Within PBEsol, Sr₃SeTe₂ (space group #164) (remark: without LO-TO splitting) is found to have a maximum zone-center phonon frequency (no LO-TO splitting) of 165 1/cm. AlTaO4 (space group Cmmm) was studied in HISS (remark: without LO-TO splitting), where its maximum zone-center phonon frequency (no LO-TO splitting) equals 894 1/cm. antifluorite Li₂Te (-1% biaxial strain in the (001) plane) was studied in PBEsol (remark: without LO-TO splitting), where its maximum zone-center phonon frequency (no LO-TO splitting) equals 314 1/cm. ZrSnSi₂O₇ (space group #5) was studied in r2SCAN (remark: without LO-TO splitting), where its maximum zone-center phonon frequency (no LO-TO splitting) equals 1028 1/cm. the Au-Cu compound Au₃Cu₅ (space group #65) (+2.4% biaxial strain in the (001) plane, other dimensions held) was studied in PBEsol (remark: without LO-TO splitting), where its maximum zone-center phonon frequency (no LO-TO splitting) equals 187 1/cm. BaLaNi₂Sb₂ (barium lanthanum nickel antimonide) (space group #164) was studied in r2SCAN (remark: without LO-TO splitting), where its maximum zone-center phonon frequency (no LO-TO splitting) equals 212 1/cm. CuIn₂Cl₄ (copper indium chloride) (space group #12) was studied in r²SCAN+rVV10 (remark: without LO-TO splitting), where its maximum zone-center phonon frequency (no LO-TO splitting) equals 346 1/cm. Within MACE-MPA-0 (machine-learned potential), the Sr-Pt-Pd-Zn compound SrPtPdZn (space group #160) (remark: without LO-TO splitting) is found to have a maximum zone-center phonon frequency (no LO-TO splitting) of 178 1/cm. NbAs2 (space group C2/m) was studied in PBEsol (remark: without LO-TO splitting), where its maximum zone-center phonon frequency (no LO-TO splitting) equals 294 1/cm. In experiments on it, the highest zone-centre phonon is 300 cm⁻¹ (monoclinic, single crystal, 10 K, polarized Raman scattering). Within PBEsol, the Hf-Sc-Cu compound HfScCu (space group #107) (remark: without LO-TO splitting) is found to have a maximum zone-center phonon frequency (no LO-TO splitting) of 196 1/cm. NaTlCdS2 (space group C2/m) was studied in PBEsol (remark: without LO-TO splitting), where its maximum zone-center phonon frequency (no LO-TO splitting) equals 252 1/cm. the In-Zn compound In₅Zn (space group #12) was studied in PBEsol (remark: without LO-TO splitting), where its maximum zone-center phonon frequency (no LO-TO splitting) equals 127 1/cm. SrAg6F8 (space group R-3) (-3% uniaxial strain along [1-100]) was studied in r2SCAN (remark: without LO-TO splitting), where its maximum zone-center phonon frequency (no LO-TO splitting) equals 366 1/cm. Ti2NbZn (space group Fm-3m) was studied in PET-OMat-S (machine-learned potential) (remark: without LO-TO splitting), where its maximum zone-center phonon frequency (no LO-TO splitting) equals 230 1/cm. Ca2AuN (space group R-3m) was studied in MACE-MPA-0 (machine-learned potential) (remark: without LO-TO splitting), where its maximum zone-center phonon frequency (no LO-TO splitting) equals 366 1/cm. AlGa₃NAs₃ (space group #25) was studied in PBEsol (remark: without LO-TO splitting), where its maximum zone-center phonon frequency (no LO-TO splitting) equals 449 1/cm. the V-Rh compound VRh (space group #51) was studied in HSE06 (remark: without LO-TO splitting), where its maximum zone-center phonon frequency (no LO-TO splitting) equals 268 1/cm. Al₃BN₂P₂ (space group #115) was studied in MACE-MPA-0 (machine-learned potential) (remark: without LO-TO splitting), where its maximum zone-center phonon frequency (no LO-TO splitting) equals 621 1/cm. Within r2SCAN, AlAs (aluminum arsenide) (space group #136) (remark: without LO-TO splitting) is found to have a maximum zone-center phonon frequency (no LO-TO splitting) of 379 1/cm. In experiments on AlAs (zinc blende, F-43m), the highest zone-centre phonon is 363 cm⁻¹ (Raman). Within r2SCAN, hexagonal LiO (remark: without LO-TO splitting) is found to have a maximum zone-center phonon frequency (no LO-TO splitting) of 836 1/cm. In the lab, it shows a highest zone-centre phonon of 790 cm⁻¹ (powder, Raman). Within PET-MAD-S 1.6 (machine-learned potential), GaAl2N3 (space group I4/mmm) (at 20 GPa) (remark: without LO-TO splitting) is found to have a maximum zone-center phonon frequency (no LO-TO splitting) of 770 1/cm. Within SevenNet-0 (machine-learned potential), CsRbSe (cesium rubidium selenide) (space group #216) (remark: without LO-TO splitting) is found to have a maximum zone-center phonon frequency (no LO-TO splitting) of 76 1/cm. Within r2SCAN, Cd₂SSe (space group #141) (at 2 GPa) (remark: without LO-TO splitting) is found to have a maximum zone-center phonon frequency (no LO-TO splitting) of 254 1/cm. Within MACE-MPA-0+D3(BJ) (machine-learned potential), ZnBiI (zinc bismuth iodide) (space group #63) (-0.8% uniaxial strain along [001]) (remark: without LO-TO splitting) is found to have a maximum zone-center phonon frequency (no LO-TO splitting) of 169 1/cm.